DFT results

DFT-r2SCAN predicts that polar Dion–Jacobson phase CsNdNb₂O₇ has an E_f of -3.08 eV per atom.
DFT-r2SCAN gives BaCeCl₆ (space group R3̄) an E_f of -2.47 eV per atom.
Experiment gives PbMoO4 (I41/a) a formation enthalpy of -1051.9 kJ/mol (wulfenite, 298.15 K). rev-vdW-DF2 predicts that wulfenite (lead(II) molybdate) (space group I4₁/a) has an E_f of -1.95 eV per atom.
r2SCAN+rVV10 gives CsBrF₂ (space group P4/mmm) an E_f of -1.90 eV per atom.
r2SCAN+rVV10 gives AuPH2 (space group R32) an E_f of -0.02 eV per atom.
DFT-r2SCAN gives gold(I) oxide in the cuprite structure an E_f of 0.06 eV per atom.
r2SCAN+rVV10 gives LiBeB₄N₅ (space group Pbcm) an E_f of -1.29 eV per atom.
DFT-r2SCAN gives Y₂ZnN₂S (space group P6₃/mmc) an E_f of -1.61 eV per atom.
r2SCAN+rVV10 gives RbLiSn2O3 (space group R-3c) an E_f of -1.67 eV per atom.
DFT-PBEsol gives BiWO₃ (space group Pm3̄m) an E_f of -1.27 eV per atom.
rev-vdW-DF2 predicts that calcium chloride iodide (CaICl) (space group P3m1) has an E_f of -2.12 eV per atom.
DFT-r2SCAN predicts that KTaSiO₅ (space group Pna2₁) has an E_f of -2.99 eV per atom.
DFT-r2SCAN predicts that LaAlSn (space group P6̄m2) has an E_f of -0.68 eV per atom.
DFT-r2SCAN predicts that Nb₂BAs (space group P6̄m2) has an E_f of -0.36 eV per atom.
DFT-PBEsol predicts that RbSi2P3 (space group P-4m2) has an E_f of -0.21 eV per atom.
DFT-r2SCAN gives La₃NiN (space group Cmcm) an E_f of -0.66 eV per atom.
DFT-r2SCAN gives ThHf(CN2)N2 (space group P3m1) an E_f of -1.28 eV per atom.
DFT-r2SCAN predicts that ScNiC₂ (space group P4/nmm) has an E_f of -0.37 eV per atom.
In the lab, Na3AlH6 (P21/c) shows a formation enthalpy of -238 kJ/mol. DFT-PBEsol predicts that Na3AlH6 (space group R-3) has an E_f of -0.19 eV per atom.
r2SCAN+rVV10 gives PoSe2 (space group Pnnm) an E_f of 0.04 eV per atom.
r2SCAN+rVV10 predicts that Mg5Zn3Ta4O18 (space group P3) has an E_f of -2.85 eV per atom.
DFT-r2SCAN gives HfZrAu (space group I4mm) an E_f of -0.46 eV per atom.
r2SCAN+rVV10 predicts that MgTiCl₆ (space group R3̄) has an E_f of -1.96 eV per atom.
DFT-HSE06 gives ZnBeGeS₄ (space group I4̄) an E_f of -0.76 eV per atom.